First-principles data

B3PW91 gives F2 Hg1 (Fm-3m) a calculated band gap of 3.08 eV.
r2SCAN+SOC predicts that Mo1 Si2 Ti3 (Fmm2) has a calculated band gap of 0.00 eV.
HSE06 predicts that C2 Hf1 Zr2 (R-3m) has a calculated band gap of 0.00 eV.
OFR2 predicts that Ga2Si2O7 (Fd-3m) has a calculated band gap of 1.73 eV.
HSE06 predicts that Cd2 Hg1 Se6 Zn3 (P3m1) has a calculated band gap of 1.22 eV.
HSE06 gives In1 O4 Ta1 (Pnc2) a calculated band gap of 5.09 eV.
r2SCAN50 gives Cs2 Pd3 Se4 (Fmmm) a calculated band gap of 4.23 eV.
HSE06 predicts that Ge2 S2 Se4 Te1 (C2) (-2% uniaxial strain along [010]) (remark: doubtful) has a calculated band gap of 0.30 eV.
PBEsol predicts that Bi2 O8 Sb4 Se1 (P-1) has a calculated band gap of 1.46 eV.
DD-r2SCANH predicts that Ba1 Hf1 N2 (P4/nmm) has a calculated band gap of 2.50 eV. In the lab, Ba1 Hf1 N2 (P4/nmm) shows a band gap of 2.17 eV (polycrystal, optical absorption edge).
HSE06 predicts that La3LuAu4O4 (I4mm) (remark: doubtful: the gap is so narrow that the bands may be crossed or inverted) has a calculated band gap of 0.02 eV.
PBEsol predicts that Pb4SSe2Te (P2/m) (+1.6% biaxial strain in the (001) plane) has a calculated band gap of 0.00 eV.
HSE06 predicts that YAgTeSe (Cmm2) has a calculated band gap of 1.41 eV.
r2SCAN50+SOC predicts that H1 K1 Te1 (P2$_{1}$/m) has a calculated band gap of 5.48 eV.
HSE06 gives zinc-blende AlN (-1% biaxial strain in the (001) plane) a calculated band gap of 4.57 eV. As measured, unstrained AlN (zincblende, F-43m) has a band gap of 5.34 eV.
vdW-DF-C09 gives O4 Pt1 Zr1 (I4$_{1}$md) a calculated band gap of 0.95 eV.